First-principles data

Calculations on the (11-20) surface of As1 Ga2 N1 (P3m1) (3.6 Å film) with PBE+D3(BJ) (remark: doubtful: it includes the strain energy of another functional's geometry) yield a surface energy σ of 0.3 J m-2.
Calculations on Hf(Zr) in Al3 Zr1 (C2/m) (1 in 8) with PBEsol yield a substitution energy E_sub of 0.4 eV.
Calculations on the (10-10) surface of kagome FeGe (10.0 Å film) with PBE yield a vacuum work function of 4.4 eV.
With PBEsol, we obtain for As1 Na3 S4 (I-43m) a lattice parameter a of 6.994 Å.
With PET-OMat-S (machine-learned potential), we obtain for ordered Zr0.5Ti0.5GeSi (F222) a frequency of the lowest Γ-point optical mode (negative values denote imaginary frequencies) of 109.7 cm^-1.
Experimentally, Mg0.5Zn0.5O (alloy, P63mc) has a band gap of 4.5 eV (film). With PBE, we obtain for N(O) (next to 3 Mg and 1 Zn) in ordered Mg0.5Zn0.5O (P3m1) (under +0.8% of biaxial strain in the (0001) plane, 8.33% N) a computed widest band gap in the vicinity of the Fermi level of 1.457 eV and a computed energy separation between the highest filled and lowest empty states of 0.000 eV.
Calculations on a (10-10) film of CrTe (about 10 Å thick, with S for the outermost Te) with LDA yield a vacuum work function of 4.7 eV.
With SevenNet-l3i5 (machine-learned potential), we obtain for TiSiCSn (P3m1) a ΔE_f of 0.6 eV per atom.
Calculations on S(As) in Al1 As2 Sc1 (R-3m) (12.5% S) with PBEsol (remark: doubtful) yield an average DOS within approximately ±0.4 eV of the Fermi level of 0.275 states/eV per atom.
With LDA, we obtain for a sheet of S2 Se4 Sn3 (Cm) (1 layer) a ΔE_f of -0.3 eV per atom.
With PBE, we obtain for ordered LiSbSe1.5S0.5 (Pm) an average distance between each S atom and its closest neighbour of 2.533 Å and an average distance between each Se atom and its closest neighbour of 2.583 Å.
Calculations on ordered Hf0.5Zr0.5N (P-6m2) with LDA yield a computed band gap of 0.0 eV.
With optB88-vdW, we obtain for the (110) surface of Al2 Co1 Rh1 (P4/mmm) (6.2 Å film) (remark: doubtful) a vacuum work function of 4.8 eV.
Calculations on the (010) surface of ordered Hf0.75Zr0.25N (C2/m) (4.8 Å film) with LDA (remark: doubtful: it includes the strain energy of another functional's geometry) yield a surface energy σ of 3.5 J m-2.
With PBE, we obtain for the (11-20) surface of Bi1 F4 Na1 (R-3m) (8.2 Å film) a CBM depth below vacuum of 2.3 eV.
With PBE, we obtain for ordered AlP0.6As0.4 (Imm2) an average volume per atom of 22 Å³/atom.
Calculations on Al2 As3 Ga4 P3 (P1) with MS2 (remark: doubtful) yield an electron effective mass m* of 0.21 mₑ.
Calculations on V(C)× in dolomite CaMgC2O6 (40-atom cell) with PBEsol yield a cell spin magnetic moment of 2 μB and a maximum local spin moment of 0.549 μB.
With r2SCAN, we obtain for hexagonal close-packed Y an average DOS within approximately ±0.2 eV of the Fermi level of 1.808 states/eV per atom and an average Fermi velocity of 2.833 10⁵ m/s.
With PBE+D4, we obtain for ordered Na0.5Li0.5Ag4Cl5 (P-1) (remark: doubtful) a directional harmonic mean hole mass ⟨1/m_h*⟩⁻¹ of 1.254 mₑ.
Calculations on Ta(W) in O3 W1 (Im-3) (1 in 8) with r2SCAN (remark: doubtful: it includes the strain energy of another functional's geometry) yield a substitution energy E_sub of -0.8 eV.
Calculations on V(Hg)× in ordered Cd0.75Hg0.25S0.25Te0.5Se0.25 (Cm) (32-atom cell, from the pure elements) with rev-vdW-DF2 (remark: doubtful: it includes the strain energy of another functional's geometry) yield a defect formation energy of 1.5 eV.
With PBE, we obtain for Ga1 O3 Sc1 (R32) an electron effective mass m* of 0.45 mₑ.
Calculations on C2 O6 Ti1 (C222) with PBE yield a ΔE_f of -1.5 eV per atom.
With HSE06, we obtain for a (11-20) film of Pd1 Te1 (about 10 Å thick, with Ca for the outermost Pd) a computed band gap of 0.0 eV.
Calculations on the (11-20) surface of ordered In0.5Ga0.5As0.5Sb0.5 (R3m) (8.8 Å film) with PBEsol (remark: doubtful: it includes the strain energy of another functional's geometry) yield a surface energy σ of 0.6 J m-2.
With r2SCAN, we obtain for a sheet of Mo3 S1 Se2 Te3 (remark: doubtful) a CBM depth below vacuum of 3.6 eV.
Calculations on the (100) surface of Pd2Ni3 (C2/m) (11.0 Å film) with PBEsol yield an average DOS within approximately ±0.2 eV of the Fermi level of 1.622 states/eV per atom, a near-E_F spin polarization of -77.45 % and a maximum local spin moment of 0.817 μB.
With PBE, we obtain for Hf(Ta) (next to 2 As and 4 P) in ordered TaAs0.5P0.5 (Imm2) (1 in 18) a lattice parameter a of 3.386 Å, a lattice constant b of 3.424 Å, a c-axis lattice parameter of 11.62 Å, a doped-site bond distance d_avg, averaged over the 6 nearest neighbours of 2.622 Å and a relative change in mean atomic volume of 0.667 %.
Calculations on Ni1 Ru1 Si2 (P21) with PBEsol yield a frequency of the lowest Γ-point optical mode (negative values denote imaginary frequencies) of 143.9 cm^-1.
With rVV10, we obtain for S(Se) (site 1 of 2) in α-AuSe (1 in 12) an average DOS within approximately ±0.4 eV of the Fermi level of 0.195 states/eV per atom.
Calculations on the (110) surface of Al1 Hf1 Pd1 (F-43m) (6.5 Å film) with PBEsol yield an average DOS within approximately ±0.2 eV of the Fermi level of 1.072 states/eV per atom.